orthorhombic Sn<sub>2</sub>Cu<sub>2</sub>AuAg<sub>3</sub> in Amm2, no. 38, under 15 GPa / GGA-PBE / density of states within about 0.2 eV of the Fermi level: 0.254 states/eV per atom
rhombohedral TiBi<sub>2</sub>MgO<sub>6</sub> in R-3, no. 148, (0001) plane strained biaxially by +3% / GW (G0W0@PBE) / calculated band gap: 3.86 eV
LiAgSnNi3O8 in R3m / GGA-PBEsol / formation energy: -1.07 eV per atom
rhombohedral Ge<sub>4</sub>SnSiN<sub>8</sub> in R3m, no. 160 / PET-OMat-S+D3(BJ) (machine-learned potential) / volume: 10.3 Å³ per atom
cubic TaMg<sub>7</sub> in Fm-3m, no. 225 / GGA-PBE / lattice constant a: 8.769 Å / density: 3.458 g/cm³ / mean distance to the nearest neighbour: 3.100 Å / shortest distance from Mg to its first shell of neighbours: 3.100 Å / longest distance from Mg to its first shell of neighbours: 3.100 Å
Co3PdGeSi3 in R3, -2.4% uniaxial strain along [0001] / GGA-PBE / mean transverse strain: 0.752 %
trigonal Mo<sub>3</sub>O in P-31c, no. 163, under 4.5 GPa / MS2 / calculated band gap: 0.00 eV
VO2(B) in C2/m, -3% uniaxial strain along [100], other dimensions held / GGA-PBEsol / mean distance to the nearest neighbour: 1.793 Å / shortest distance from O to its first shell of neighbours: 1.692 Å / longest distance from O to its first shell of neighbours: 2.263 Å
trigonal YGaAs<sub>2</sub> in P3m1, no. 156 / GGA-PBE (remark: doubtful: the gap is so narrow that the bands may be inverted) / hole mass (harmonic mean over directions): 1.703 m_e
Ge3Si3N8 in Pm, +0.5% uniaxial strain along [001] / GGA-PBEsol / electron effective mass: 0.37 electron masses
orthorhombic Ga<sub>2</sub>InN<sub>3</sub> in Imm2, no. 44 / r²SCAN / bulk modulus: 175 GPa
rhombohedral Zn<sub>2</sub>Hg<sub>2</sub>SeTe<sub>3</sub> in R3m, no. 160 / PET-OMAD-S (machine-learned potential) (remark: without LO-TO splitting) / highest zone-center phonon: 186 cm⁻¹
tetragonal ZrPbO<sub>3</sub> in P4mm, no. 99 / GGA-PBEsol / volume: 14.3 Å³ per atom; vs experiment: ZrPbO3 (Pbam): volume 14.25 Å³/atom (300 K, diffraction)
tetragonal InLaSrO<sub>4</sub> in I4mm, no. 107 / GGA-PBEsol / density: 6.355 g/cm³ / mean distance to the nearest neighbour: 2.165 Å / lattice constant a: 4.111 Å / lattice constant c: 12.54 Å / mean distance from the In site to its 6 nearest neighbours: 2.113 Å
orthorhombic NbW<sub>2</sub>VS<sub>8</sub> in Pmm2, no. 25, under uniaxial strain of -1% in the [100] direction / GGA-PBE (remark: doubtful) / largest spin moment on one atom: 1.075 μB
Al3PAsSb in P3m1, on the lattice of Ga3PAsSb / GGA-PBE / mean distance to the nearest neighbour: 2.472 Å / mean distance from the Al site to its 4 nearest neighbours: 2.529 Å